PBEsol gives MgSn2ZnTe4 (C2/m) (remark: without LO-TO splitting) a highest zone-center phonon of 198 cm-1.
r2SCAN predicts that tetragonal CaSrO2 (I4_1/amd, tetragonal) (-1.5% uniaxial strain along [110]) has an energy relative to the unstrained cell of 1.791 meV/atom and a uniaxial stress, positive in tension of -2.480 GPa.
optB86b-vdW predicts that hexagonal SnZr4C2Se (P-6m2, hexagonal) has a density of states within about 0.2 eV of the Fermi level of 0.369 states/eV per atom.
r2SCAN predicts that monoclinic Ga4TeS3Se2 (Cm, monoclinic) (remark: doubtful) has an electron effective mass of 0.49 m_e.
PET-MAD-S 1.6 (machine-learned potential) predicts that Ta2MoAlN2 (P4/nmm) has a lowest optical phonon at the zone centre (negative if imaginary) of 60.74 cm⁻¹.
PBEsol predicts that monoclinic Cu2Pd (C2/m, monoclinic) (-1.2% uniaxial strain along [100]) has a density of states within about 0.2 eV of the Fermi level of 0.335 states/eV per atom, an energy relative to the unstrained cell of 0.465 meV/atom and a uniaxial stress, positive in tension of -0.976 GPa.
rVV10 predicts that orthorhombic B4PN3 (Imm2, orthorhombic) has a volume of 11.1 Å³/atom.
rVV10 predicts that trigonal Ge4S2Se5Te (P3m1, trigonal) has a volume of 23.6 Å³/atom.
DD-r²SCANH predicts that Janus SnSSe (+3% uniaxial strain along [11-20]) has a computed band gap of 1.54 eV. As measured, SnSSe (alloy, P-3m1) has a band gap of 1.59 eV (nanostructure, diffuse reflectance).
PET-MAD-S 1.6 (machine-learned potential) predicts that trigonal HgCd2Se2Te (P3m1, trigonal) has a formation energy of -0.55 eV/atom.
MACE-MPA-0 (machine-learned potential) gives Ti3Nb3Ir2 (R32) (remark: without LO-TO splitting) a highest zone-center phonon of 287 cm-1.
PET-OMat-S (machine-learned potential) predicts that NiAs-type barium oxide (P6_3/mmc, hexagonal) (+2.4% uniaxial strain along [1-100]) has a volume of 21.6 Å³/atom.
HSE06 predicts that Cs2LiAlCl6 (Fm-3m) (+2.25% biaxial strain in the (111) plane, other dimensions held) has a computed smallest direct gap of 5.237 eV, an energy relative to the unstrained cell of 4.242 meV/atom and a mean in-plane stress, positive in tension of 1.079 GPa.
HISS+SOC predicts that CuZnAs (Cmcm) has a computed band gap of 0.00 eV.
HSE06 predicts that monoclinic TiNbCN (P2/m, monoclinic) has a volume of 10.2 Å³/atom.
PBEsol predicts that monoclinic Zn2MgPbSe2Te2 (Cm, monoclinic) (on the lattice of PbZn2CdSe2Te2) has a mean distance to the nearest neighbour of 2.572 Å and a mean distance from the Mg site to its 3 nearest neighbours of 2.628 Å.